DFT results

PBEsol predicts that Zr5CN4 in #166 has an atomic volume of 12.0 Å³ per atom. r²SCAN gives the (111) surface of A15 Nb3Pt in Pm-3n a work function of 3.86 eV. r²SCAN gives copper dissolved at low concentration in RuCo3Ta2 in #194 a copper heat of solution of 0.22 eV, a Cu solution enthalpy at saturation of 0.22 eV, a Cu solute misfit volume ΔV of -3.0 Å³ and an excess of the dissolution enthalpy at saturation over its element-referenced value of 0.00 eV. r²SCAN gives Al4MoNbLa in #119 a calculated band gap Eg of 0.00 eV. HSE06 predicts that BeBaSi2S6 in #140 has a calculated band gap Eg of 4.22 eV. r²SCAN gives GaHf9Ge4 in #140 an atomic volume of 19.2 Å³ per atom. r²SCAN predicts that the (110) SnMgGd surface in #139 has a work function of 3.82 eV. r²SCAN+rVV10 gives ZrScAsP in #129 a ΔHf of -1.57 eV/atom. QSGW with the vertex predicts that stibiotantalite (TaSbO4) has a vertex-corrected QSGW band gap of 5.28 eV and a minimum vertical gap Eg,dir at the vertex-corrected QSGW level of 5.28 eV. Experiment gives it a band gap of 3.7 eV (powder, diffuse reflectance). r²SCAN predicts that Pb2Rh3Sc2 in #139 has a D_calc of 9.85 g/cm3, an atomization energy per atom of 4.92 eV/atom and a density of states at the Fermi energy of 0.34 per eV per atom. r²SCAN gives CrPaO5 in P21/c a D_calc of 6.38 g/cm3, a signed distance to the hull of all other phases (positive above) of -7 meV atom⁻¹ and an atomization energy per atom of 6.30 eV/atom. HSE06 predicts that RbSb in #14 has a calculated band gap Eg of 1.20 eV. As measured, RbSb (phase not stated) has a band gap of 0.88 eV.